Calculated properties

indium(II) sulfide (InS), sheet by GGA-PBE (remark: without LO-TO splitting) -> highest zone-center phonon frequency 279 cm⁻¹
Ca2PdVO5 in P-1 by PBE+U -> formation energy -2.44 eV per atom
Ge2NiPd in Pmn2_1 by GGA-PBE -> density of states within about 0.2 eV of the Fermi level 0.307 states/eV per atom
Ga3Sn5 in R-3m by SevenNet-0 (machine-learned potential) (remark: doubtful: it relaxed to a cell whose proportions differ from the given one's by over 8%) -> lowest optical phonon at the zone centre (negative if imaginary) -58.63 cm⁻¹
Ga8SSe5Te2 in P3m1 by PBE+D3(BJ) -> mean electron effective mass 0.11 electron masses
beta-silicon(IV) bromide by PBE0@PBE -> theoretical band gap 6.14 eV
ReS2Se2Ti in P3m1 by PBE+D3(BJ) -> volume 18.9 Å³ per atom
Pb6Se7Zn in R-3m, under uniaxial strain of +2.4% in the [0001] direction by GGA-PBEsol -> mean transverse strain -0.893 %
GeSiN2O in Cm, -2.4% uniaxial strain along [001] by GGA-PBEsol -> longest distance from Si to its first shell of neighbours 1.739 Å, mean transverse strain 0.303 %
Hf3N8Zr5 in P-6m2, under uniaxial strain of +0.75% in the [0001] direction by DFT-LDA -> density of states within about 0.4 eV of the Fermi level 0.259 states/eV per atom, energy relative to the unstrained cell 0.924 meV/atom, uniaxial stress, positive in tension 3.812 GPa
germanium(IV) oxide (GeO2) in P4_12_12 by HSE -> theoretical smallest direct gap 5.464 eV [experiment: GeO2 (rutile, P42/mnm): band gap 4.68 eV]
InSbSe2Te in R3m by PBE+D3(BJ) -> formation energy -0.30 eV per atom
Al10Co2Cu2Ir in P4mm by RPBE -> volume 16.4 Å³ per atom
PtTi in P4/mmm by MACE-MPA-0 (machine-learned potential) -> volume 15.9 Å³ per atom [experiment: PtTi (Pm-3m): volume 16.26 Å³/atom (diffraction)]
calcium carbonate (CaCO3) in Pnma by GGA-PBE -> volume 12.9 Å³ per atom [experiment: volume 11.35 Å³/atom (diffraction)]
Pb2SbNbO6 in Amm2 by GGA-PBEsol -> volume 15.5 Å³ per atom
Ga7N2P5 in R3m, +1% biaxial strain in the (0001) plane by GGA-PBEsol -> lattice constant a 3.708 Å, lattice constant c 62.66 Å, density 4.479 g/cm³, mean distance to the nearest neighbour 2.193 Å, shortest distance from Ga to its first shell of neighbours 1.931 Å, longest distance from Ga to its first shell of neighbours 2.348 Å
AgCr6Li2O12 in P-3 by PBE+U -> formation energy -2.09 eV per atom
γ-TiAl in P4/mmm by MEAM (force field) -> volume 16.5 Å³ per atom
Hg6MgTa in P-6m2 by GGA-PBEsol -> density of states within about 0.2 eV of the Fermi level 0.470 states/eV per atom
FLiNb4O5 in P4/mmm by GGA-PBEsol -> formation energy -2.34 eV per atom
LiCaGa in P-6m2 by r²SCAN -> density of states within about 0.2 eV of the Fermi level 0.746 states/eV per atom
Fe5Ni3 in Im-3m by DFT-LDA -> net magnetic moment 1.90 μB per atom [experiment: Fe0.625Ni0.375 (alloy): saturation moment per atom 1.914 μB (2 K, mean moment, mainly fcc)]
Au4GeP4Pb in Amm2, +2.25% biaxial strain parallel to (010) by PET-OMat-S (machine-learned potential) -> energy relative to the unstrained cell 13.99 meV/atom, mean in-plane stress, positive in tension 4.512 GPa
WZ gallium monoarsenide by r²SCAN -> bulk modulus 73 GPa [experiment: GaAs (F-43m): bulk modulus 74.8 GPa (single crystal, 300 K, from single-crystal elastic constants)]
MgSnO3 in Pm-3m by GGA-PBE -> theoretical smallest direct gap 1.872 eV
K2NbO6Ta in R3m, -2.25% biaxial strain parallel to (0001) by rev-vdW-DF2 -> theoretical band gap 1.83 eV [experiment: unstrained KTa0.5Nb0.5O3 (alloy): band gap 3.6 eV]
GeMgO6SiZn in R3, under uniaxial strain of +1% in the [0001] direction by PET-OMat-S (machine-learned potential) -> energy relative to the unstrained cell 0.782 meV/atom, uniaxial stress, positive in tension 2.553 GPa
MoS4Se2W2, sheet, +4% in-plane biaxial strain by MS2 (remark: doubtful) -> electron affinity 4.80 eV
aluminium trifluoride (AlF3) in Pm-3m, -3% biaxial strain parallel to (001) by vdW-DF-cx -> theoretical smallest direct gap 8.649 eV [experiment: unstrained AlF3 (R-3c): band gap 11.0 eV (approximate value)]
YTi4Cu3O12 in Im-3, +1.6% uniaxial strain along [111], other dimensions held by GGA-PBE -> mean distance to the nearest neighbour 2.018 Å, shortest distance from Cu to its first shell of neighbours 2.019 Å, longest distance from Cu to its first shell of neighbours 2.045 Å
S2SeSn4Te in Pm, -1% biaxial strain parallel to (100) by rev-vdW-DF2 -> hole mass (harmonic mean over directions) 0.521 m_e, energy relative to the unstrained cell 0.857 meV/atom, mean in-plane stress, positive in tension -0.482 GPa